First-principles data

MgZnO2 [P4/mmm], -0.75% biaxial strain in the (100) plane
functional: PET-OMat-S (machine-learned potential)
atomic volume: 9.8 Å³ per atom

monoclinic Cu3In2AlO6 [C2/m]
functional: SevenNet-0 (machine-learned potential)
atomic volume: 12.9 Å³ per atom

La2MgIn9 [P-3m1], +3% biaxial strain in the (0001) plane
functional: PET-OMat-S (machine-learned potential)
atomic volume: 27.8 Å³ per atom

Co3NiGe4 [R3]
functional: PBEsol
atomic volume: 12.2 Å³ per atom

AgWP2Se6 [C2]
functional: LDA
atomic volume: 22.8 Å³ per atom

NiAs-type iron telluride
functional: PBE+D2
atomic volume: 18.3 Å³ per atom
lab value: volume = 17.67 Å³/atom (diffraction)

orthorhombic GeSiO4 [Cmmm], -0.75% biaxial strain in the (001) plane
functional: rigid-ion Morse (force field)
atomic volume: 8.8 Å³ per atom

orthorhombic LaYPt4Si4 [Cmmm]
functional: r2SCAN
atomic volume: 18.2 Å³ per atom

orthorhombic Si2GeO6 [C222], at 10 GPa
functional: PET-OMat-S (machine-learned potential)
atomic volume: 13.7 Å³ per atom

cubic KP2 [Fd-3m]
functional: r2SCAN
atomic volume: 20.1 Å³ per atom

rhombohedral Si3C [R3m]
functional: GFN1-xTB (tight binding)
remark: doubtful: it relaxed to a cell whose proportions differ from the given one's by over 8%
atomic volume: 16.3 Å³ per atom

Y2ScInN4 [I-4m2]
functional: PBE
atomic volume: 13.7 Å³ per atom

hexagonal Fe3Zn6Al4 [P6_3/mmc]
functional: PBE
atomic volume: 14.4 Å³ per atom

MgZn5Se3Te3 [P3m1]
functional: r2SCAN+rVV10
atomic volume: 26.0 Å³ per atom

monoclinic zirconia [P2_1/c], -0.75% uniaxial strain along [010]
functional: rigid-ion Morse (force field)
atomic volume: 11.8 Å³ per atom
lab value: unstrained ZrO2 (P21/c): volume = 11.88 Å³/atom (diffraction)

rhombohedral Hf3SSe5 [R3]
functional: rev-vdW-DF2
atomic volume: 24.4 Å³ per atom